Computed values

PBEsol+DMFT run on Ba₂BiNiO₆ in I4/mmm, No. 139 finished: largest lasting moment of a d shell in the paramagnet = 0.233 μB, largest instantaneous moment of a d shell = 1.267 μB, mass enhancement of the quasiparticles = 1.421
DFT (r2SCAN) run on CuPdV₂ in P4/mmm, No. 123 finished: lattice constant a = 3.631 Å, lattice constant c = 3.971 Å
DFT (r2SCAN) run on CaGePt in P31m, No. 157, As incorporated on the Ge sublattice, 1 in 9 finished: substitution energy = -0.25 eV
DFT (r2SCAN) run on Mg₂Te₇Zn₅ in Imm2, No. 44, neutral Te-site vacancy (site 2 of 4), 28-atom cell finished: mean outward shift of the defect site's first shell of neighbours = -0.174 Å, largest shift of a host atom = 0.856 Å
DFT (r2SCAN) run on Mg₂Pt₅Sb in Pbam, No. 55, neutral Mg-on-Sb antisite defect, 32-atom cell, from the pure elements finished: defect formation energy = -1.29 eV
DD-RSH-CAM run on InAl3PAs3 in Pm, neutral As vacancy (site 1 of 6), 32-atom cell (remark: doubtful) finished: net spin moment of the cell = 0.000 μB, largest spin moment on one atom = 0.000 μB
PET-OMat-S (machine-learned potential) run on BiSe₃Sn in P2₁/m, No. 11 (remark: without LO-TO splitting) finished: top optical phonon = 188 cm-1
DFT (LDA) run on AgCl₂Cs in P4/nmm, No. 129, (100)-oriented surface, 9.9 Å film finished: calculated band gap = 2.68 eV; vs measured: bulk AgCl2Cs (Cmcm): optical gap 4.17 eV (powder, UV-vis spectrum)
DFT (r2SCAN) run on AgF (silver fluoride) in P6₃/mmc, No. 194, (101̄0)-oriented surface, 5.3 Å film (remark: doubtful: the cell's symmetry or starting geometry may have kept it from a lower structure) finished: ionization energy = 5.79 eV
DFT-PBEsol run on CrGaPd₁₄ in P4/mmm, No. 123, neutral Pd-site vacancy (site 1 of 5), 32-atom cell (remark: doubtful) finished: net spin moment of the cell = 4.559 μB
DFT-PBEsol run on AlCuNiZn in P4mm, No. 99, neutral Cu-site vacancy, 32-atom cell finished: density of states within about 0.4 eV of the Fermi level = 0.365 states/eV per atom
HSE06+D3(BJ) run on ordered CuBr₀.₅Cl₁.₅ in Pm, No. 6 finished: calculated band gap = 1.69 eV